DFT results

La6MoO12 [R-3] by r²SCAN => mean linear thermal expansion coefficient at room temperature within the full quasi-harmonic approximation (r2SCAN) 10.2 ppm/°C, proportion of the positive part of the thermal expansion coefficient α at room temperature cancelled by phonons with Grüneisen parameter γ < 0, from the r2SCAN functional 0.00 %
SbS2H [Pnma], compare: mixture by LDA => DFT-LDA bandgap E_g 1.38 eV
Nb2ZrC2 [Immm] by r²SCAN => volume 14 Å³ per atom
Mn2CaGe2 [I4/mmm] by r²SCAN => largest site-resolved magnetic moment 3.68 Bohr magnetons, magnetic polarization J 0.00 T, Fermi-level spin polarization magnitude 0.00 %, energy by which FM order is favored over the best competing order -186 meV per magnetic atom [experiment: ordered moment = 2.7 μB (for Mn, 2 K, neutron diffraction)]
(001) CuAl2-type Cr2B surface, spin polarization neglected by r²SCAN => E_surf 3.9 J m-2
GaZn2NaSe4 [I-4] by HSE06 => computed minimum direct band gap 2.15 eV, computed energy gap including spin-orbit interaction 2.02 eV
NiCd [Fd-3m] by PBEsol+DMFT at 600 K with a fixed double counting, paramagnetic => DMFT bandgap E_g in the PM phase 0.0 eV, mass enhancement m*/m from DFT+DMFT 1.59, γ per formula unit (DMFT) 6.7 mJ/(mol K²), largest unscreened (instantaneous) local moment along one axis within DMFT 0.97 Bohr magnetons, max. long-lived local moment m_z (DMFT, PM phase) 0.19 Bohr magnetons
(2-1-11) NiAsO3 surface [P-31m] by r²SCAN+U => E_surf 0.8 J m-2
MgTa3Ru4 [Pmmm], (001) surface by r²SCAN => E_surf 2.1 J m-2
ordered SnTe0.5Se0.5 [R-3m] by r²SCAN => E_form -0.3 eV per atom
ZrNa2Ge2O7 [P-1] by r²SCAN => elastic modulus 98 GPa
BaMg2N2 [P-3m1] by r²SCAN+rVV10 => net spin moment 0.0 Bohr magnetons per atom
CuPt2Zr [P4/mmm] by r²SCAN => elastic shear modulus 49 GPa, elastic modulus 136 GPa
BiPd15Y4 [P4/mmm] by r²SCAN => E_form -0.8 eV per atom
SnHgAg2Se2S2 [C2] by G0W0 with spin-orbit coupling => computed electronic band gap 0.5 eV
Zn2Na2Si2O7 [Ama2] by HSE06 => computed minimum direct band gap 5.61 eV